First-principles data

We ran LDA on Zn₂HgSbI₃ [Pm, no. 6] and found that its volume per atom is 35.2 Å3/atom. When AgYPd2 [P4/mmm] is calculated with r2SCAN, the volume per atom is 18.5 Å3/atom. When LaOs₂Al₂B [P4/mmm, no. 123] is calculated with LDA, the volume per atom is 16.2 Å3/atom. When LuRu [Pm-3m, no. 221] is calculated with PBEsol, the volume per atom is 17.7 Å3/atom. In the lab, LuRu (Pm-3m) shows a volume of 18.45 Å³/atom (diffraction). We ran PBEsol on Sc₃As₂ [R-3m, no. 166] and found that its volume per atom is 21.7 Å3/atom. When Sc3As2 (Pnma) is measured, the volume is 20.49 Å³/atom (diffraction). When monoclinic InSe is calculated with r²SCAN+rVV10, the volume per atom is 26.7 Å3/atom. We ran WC on Zr₂CS [R3m, no. 160] and found that its volume per atom is 15.0 Å3/atom. In the lab, Zr2CS (P63/mmc) shows a volume of 15.12 Å³/atom (diffraction). When VIr3 [Pm-3m] (at 6 GPa) is calculated with HSE06, the volume per atom is 13.4 Å3/atom. As measured, VIr3 (Pm-3m) at ambient pressure has a volume of 13.83 Å³/atom (diffraction). When In₄NP₃ [P3m1, no. 156] is calculated with r2SCAN, the volume per atom is 23.1 Å3/atom. When HfAg₂Au [I4/mmm, no. 139] is calculated with HSEsol, the volume per atom is 17.5 Å3/atom. When SbSBr [C2/m, no. 12] (at 4 GPa) is calculated with r²SCAN+D3(BJ), the volume per atom is 24.1 Å3/atom. Measurements on SbSBr (Pnma) at ambient pressure find a volume of 26.75 Å³/atom (diffraction). We ran HSE06 on TaSi₂ [Cmcm, no. 63] and found that its volume per atom is 14.9 Å3/atom. In experiments on TaSi2 (P6422), the volume is 14.47 Å³/atom (diffraction). When GeSiC [P3m1] (at 6 GPa) is calculated with GFN1-xTB (tight binding), the volume per atom is 14.6 Å3/atom. We ran r²SCAN+rVV10 on RuPd₂Al₃ [P4/mmm, no. 123] and found that its volume per atom is 13.7 Å3/atom. We ran PBEsol on V₂FeNi₉ [Immm, no. 71] and found that its volume per atom is 10.7 Å3/atom. When ordered Si₀.₅Ge₀.₅ [P-3m1, no. 164] is calculated with GFN1-xTB (tight binding), the volume per atom is 23.1 Å3/atom.